Calculated properties

DFT-PBE gives Pb$_6$W$_2$O$_{10}$Br$_3$Cl in Amm2, No. 38 (+2% [001] uniaxial strain) a lattice parameter a of 11.29 angstrom, a length of lattice vector b of 5.710 angstrom, a lattice parameter c of 13.85 angstrom, a density of 7.615 g/cm³, a mean nearest-neighbor separation of 2.276 angstrom and a minimum first-shell coordination distance d$_{min}$ of W of 1.734 angstrom. DFT-r2SCAN gives wurtzite ZnTe in P63mc (+1.5% biaxial strain in the (0001) plane) a volume per atom of 29.0 Å³ per atom. In the lab, unstrained ZnTe (P63mc) shows a volume of 27.59 Å³/atom (diffraction).